DFT results

magnesium cadmium antimonide (Mg3Cd3Sb4) (space group P-42m), at 6 gigapascals by PBEsol → volume 26.3 Å³/atom
Na2TaNbO6 (space group R3), -1% biaxial strain in the (0001) plane by PBE → volume 12.1 Å³/atom
Ta2Nb2ZrWN6 (space group P-6) by PBE → calculated band gap 0.00 eV
CdSe (space group P3221) by LDA → volume 22.7 Å³/atom [experimental value: CdSe (P63mc): volume = 28.05 Å³/atom (diffraction)]
PtIr2Al6 intermetallic (space group Pmmm), (001)-plane biaxial strain: -0.5% by PBE → density of states within about 0.2 eV of the Fermi level 0.388 states/eV per atom
wurtzite CdS by PBE → hole mass (harmonic mean over directions) 0.327 m_e [experimental value: hole mass = 0.8 m_e (density-of-states)]
Cu2BiSbS4 (space group P21/m), +1.2% uniaxial strain along [010] by PBE → lattice constant a 6.203 Å, lattice constant b 3.941 Å, lattice constant c 14.40 Å, density 5.529 g/cm³, mean distance to the nearest neighbour 2.373 Å, shortest distance from Bi to its first shell of neighbours 2.592 Å
magnesium cadmium copper oxide (MgCdCuO3) (space group P3m1) by PBEsol → calculated band gap 0.00 eV
NiAs-type CoAs by LDA → volume 13.1 Å³/atom [experimental value: CoAs (Cmcm): volume = 13.43 Å³/atom (diffraction)]
FeCoPd intermetallic (space group Pmm2) by EAM (force field) → lowest optical phonon at the zone centre (negative if imaginary) 68.43 cm⁻¹
TaNbN2 (space group P-6), -2.4% biaxial strain in the (0001) plane by PBEsol → volume 10.9 Å³/atom
AlBAs2 (space group R3m), +3% uniaxial strain parallel to [0001] by PW91 → energy relative to the unstrained cell 9.924 meV/atom, uniaxial stress, positive in tension 5.667 GPa
3R-CuInO2, (10-10)-plane biaxial strain: -0.8% by PET-MAD-S 1.6 (machine-learned potential) → energy relative to the unstrained cell 1.482 meV/atom, mean in-plane stress, positive in tension -2.187 GPa
Ni20B6Sn3 (space group Fm-3m), +3% uniaxial strain along [111] by PBEsol → magnetic moment 0.00 μB/atom
cristobalite-type BPO4 by LDA → volume 10.2 Å³/atom [experimental value: volume = 10.38 Å³/atom (diffraction)]
WFe2Al intermetallic (space group Fm-3m) by r2SCAN (remark: not the ground state) → volume 12.2 Å³/atom
tin lead germanide (Sn4PbGe5) (space group R3m) by PBEsol → density of states within about 0.2 eV of the Fermi level 0.141 states/eV per atom
GaAl intermetallic (space group R-3m) by PBE (remark: doubtful: it includes the strain energy of another functional's geometry) → energy relative to the Cmmm structure 7.11 meV/atom
WMo3SSe7, 2D slab, biaxially strained in plane by +1% by HSE06@PBE → calculated smallest direct gap 1.896 eV
delta′-NbN (space group P63/mmc), (10-10)-plane biaxial strain: -1% by PET-OMAD-S (machine-learned potential) (remark: without LO-TO splitting) → highest zone-center phonon 669 cm-1
Si3As4 (space group P-43m) by PBE0 → calculated smallest direct gap 1.718 eV
BaFe2PAs (space group I4mm), +2.4% uniaxial strain parallel to [110] by r2SCAN → density of states within about 0.2 eV of the Fermi level 0.546 states/eV per atom, energy relative to the unstrained cell 5.146 meV/atom, uniaxial stress, positive in tension 3.784 GPa
w-BN, (0001)-plane biaxial strain: -0.75% by PBE → lattice constant a 2.534 Å, lattice constant c 4.226 Å, density 3.507 g/cm³, mean distance to the nearest neighbour 1.556 Å, shortest distance from B to its first shell of neighbours 1.556 Å, longest distance from B to its first shell of neighbours 1.582 Å [experimental value: unstrained BN (wurtzite, P63mc): a = 2.55 Å (300 K), density = 3.48 g/cm³ (300 K)]
lutetium scandium tantalum oxide (LuScTa2O8) (space group P2) by PBE → volume 12.4 Å³/atom
Y3Sc4N7 (space group R3m) by LDA (remark: doubtful: it includes the strain energy of another functional's geometry) → formation energy -2.40 eV/atom
Cd6SSe5 (space group R3) by SevenNet-l3i5 (machine-learned potential) → shear modulus (Hill average) 13.85 GPa, Young's modulus (Hill average) 37.80 GPa, elastic constant C11 65.66 GPa, elastic constant C12 39.93 GPa, elastic constant C13 33.16 GPa, elastic constant C33 75.36 GPa
WMo3S8 (space group P-6m2), -1.6% biaxial strain in the (0001) plane by rVV10 → strain normal to the (0001) plane 0.744 %
IrCo2 intermetallic (space group P3m1), at 1.5 gigapascals by PBE → calculated band gap 0.00 eV
copper manganese oxide (CuMnO2) (space group P-1), at 4.5 gigapascals by PBEsol → magnetic moment 0.00 μB/atom
indium gallium aluminum phosphide (In2GaAl2P5) (space group R3m) by GFN1-xTB (tight binding) → volume 23.5 Å³/atom
SnSb2Se2Te2, 2D slab, uniaxial Δa/a_0 = +1.6%, with a the shortest lattice vector by rSCAN → calculated smallest direct gap 0.543 eV
GeSi2N4 (space group Cc), +0.8% uniaxial strain along [100] by PBE → lattice constant a 6.630 Å, lattice constant b 9.367 Å, lattice constant c 5.727 Å, density 4.228 g/cm³, mean distance to the nearest neighbour 1.764 Å, shortest distance from Si to its first shell of neighbours 1.730 Å